Computed values

tetragonal BaCaHf2O6 [P4/mmm] by GGA-PBE -> E_form -3.34 eV per atom
trigonal WMoS3Te [P3m1], ε_biax = +3% in the (0001) plane by PBE+D3(BJ) -> lowest zone-centre optic mode frequency (negative when imaginary) 32.14 cm-1
ScVSi2 [Pmma] by PW91 -> calculated E_g 0.00 eV
tetragonal SrCoNO2 [P4/mmm], +2.4% strain along [110], no Poisson relaxation by GGA-PBEsol -> DOS within ~0.2 eV of E_F 0.731 states/eV per atom, strain energy 4.649 meV atom⁻¹, uniaxial normal stress (compression negative) 5.824 GPa
monoclinic Sn2GeSi [C2/m], ε_biax = +3% in the (100) plane by PET-MAD-S 1.6 (machine-learned potential) -> strain energy 18.13 meV atom⁻¹, direction-averaged in-plane stress σ_ip (positive for tension) 3.296 GPa
tetragonal Mn3Pt3Ni2 [P4mm] by GGA-PBEsol (remark: not the ground state) -> DOS within ~0.2 eV of E_F 1.094 states/eV per atom, spin polarization near the Fermi level 2.96 %, maximum site-projected spin moment 3.221 Bohr magnetons
Sr2GaMnO5F [Pmmm] by HSE06 (remark: not the ground state) -> net magnetization 0.30 μB/atom
cubic LiRhAl2 [Fm-3m] by PET-OMat-S (machine-learned potential) -> volume per atom 13.7 Å^3/atom [observed: volume = 13.35 Å³/atom (diffraction)]
rhombohedral SrPbSe2 [R-3m] by GGA-PBEsol -> volume per atom 29.4 Å^3/atom
monoclinic H2CdGeO4 [Pm], ε_biax = +0.5% in the (001) plane by revPBE -> calculated smallest valence-to-conduction band gap at the same k-point 1.460 eV
monoclinic Pt3IrSi4 [Pm] by GGA-PBE -> volume per atom 15.1 Å^3/atom
Si3CO8 [C2] by GGA-PBEsol -> incompressibility 33 GPa